Crystal; Symmetry; System; measured; Theory; Remark; Result
InAlGa2O6; Cm; -; -; LDA; -; calculated smallest direct gap 2.276 eV
ZrTi3Si3Ge; Pm; +0.75% equibiaxial strain in (010); -; PBEsol; -; "lattice constant a 5.116 Å; lattice constant b 3.664 Å; lattice constant c 6.689 Å; density 5.188 g/cm³; mean distance to the nearest neighbour 2.528 Å; shortest distance from Si to its first shell of neighbours 2.405 Å"
GaAl2Sb3; Imm2; -; -; PET-OMAD-S (machine-learned potential); -; volume 29 Å³/atom
γ′-tetracobalt nitride; -; -; -; PBE; doubtful: it includes the strain energy of another functional's geometry; energy of formation 0.0 eV/atom
SnSb2S2Te2; -; two-dimensional crystal; -; PBEsol; without LO-TO splitting; top optical phonon 237 cm-1
cadmium pyroantimonate; Fd-3m; -3% equibiaxial strain in (001); -; PBE; doubtful; energy relative to the unstrained cell 22.04 meV/atom
Co2Si-type dinickel germanide; -; +6.75% shear, axes [010] and [001]; -; r2SCAN; doubtful: the average over energy may be far from the value at the Fermi level itself, and can even change the other way; density of states within about 0.4 eV of the Fermi level 0.450 states/eV per atom
TiO2; P6222; -1.5% biaxial strain in the (11-20) plane; unstrained TiO2 (P42/mnm): volume 10.41 Å³/atom (diffraction); Buckingham (force field); -; volume 21 Å³/atom
zinc-blende cadmium sulphide; F-43m; -; volume 24.81 Å³/atom (diffraction); Stillinger-Weber (force field); -; volume 25 Å³/atom
MgB2Cl8; P-3m1; on the lattice of MgB2Br8; -; PBEsol+D3; -; calculated smallest direct gap 2.685 eV
MgZn3O4; P3m1; +1% biaxial strain in the (0001) plane, other dimensions held; -; PBE; -; "mean distance to the nearest neighbour 2.013 Å; shortest distance from Mg to its first shell of neighbours 2.001 Å; longest distance from Mg to its first shell of neighbours 2.012 Å"
Li2CoCl4; Cmmm; -3% equibiaxial strain in (001); -; PBE; doubtful; hole mass (harmonic mean over directions) 6.684 m_e